Simulation summary

With r²SCANh, we obtain for anatase TiO2 (space group I41/amd, no. 141) a calculated Eg of 3.4 eV. In experiments on TiO2 (I41/amd), the band gap is 3.2 eV (anatase).
With DFT-HSE06, we obtain for WB6C6N6 (space group R-3, no. 148) a calculated Eg of 0.0 eV.